Zn4HfSiO8 in I-4
functional: HSE06@PBE
calculated smallest direct gap: 4.374 eV

BaPbPI in Pmm2
functional: PBE
remark: doubtful: the gap is so narrow that the bands may be crossed or inverted
calculated smallest direct gap: 0.844 eV

Sc3AlN4 in R-3m, -0.75% biaxial strain in the (10-10) plane
functional: optB86b-vdW
calculated smallest direct gap: 1.447 eV

Cd2HgCl6 in Immm
functional: HSE06@PBE
calculated smallest direct gap: 3.078 eV

CsHSO4 in P21/c, -1.5% biaxial strain in the (100) plane, other dimensions held
functional: HSE06@PBE
calculated smallest direct gap: 7.313 eV

Sb2SeTe2, sheet, -0.8% biaxial strain in its plane
functional: HSE06@PBE
calculated smallest direct gap: 1.202 eV

GeSi3 in P3m1, (0001) in-plane biaxial strain of +1.2%
functional: PBE0
calculated smallest direct gap: 1.835 eV

trigonal Se in P3221
functional: PBE
calculated smallest direct gap: 1.185 eV
observed: smallest direct gap 1.95 eV (at an unstated temperature)

zinc-blende SiGe
functional: HSE06
calculated smallest direct gap: 2.840 eV

GaSe in P-6m2, -1.2% uniaxial strain along [11-20]
functional: PBE+D3(BJ)
calculated smallest direct gap: 0.889 eV
observed: unstrained GaSe (P-6m2): smallest direct gap 2.13 eV (10 K, quoted from Cingolani 1988)

Cs2LiGaH4F2 in C2/m
functional: GLLB-SC
calculated smallest direct gap: 5.251 eV

tetragonal scheelite BiVO4 in I41/a, [110] axis strained by +1.5%, remaining dimensions unchanged
functional: PBEsol
calculated smallest direct gap: 2.161 eV

Bi4SSeTe4 in C2/m
functional: PBE+D3(BJ)
remark: doubtful: the gap is so narrow that the bands may be crossed or inverted
calculated smallest direct gap: 0.081 eV

AuSbSSe in R3m, pressure: 3 GPa
functional: HSE06@PBE
calculated smallest direct gap: 1.951 eV

AsNbO4 in Pna21, under uniaxial strain of +0.8% in the [001] direction
functional: HSE06@PBE
calculated smallest direct gap: 4.550 eV

Ba2ZrSnO6 in P4/mmm
functional: r2SCAN
calculated smallest direct gap: 4.256 eV
observed: BaZr0.5Sn0.5O3 (alloy, Pm-3m): band gap 4.2 eV (UV-vis diffuse reflectance at room temperature)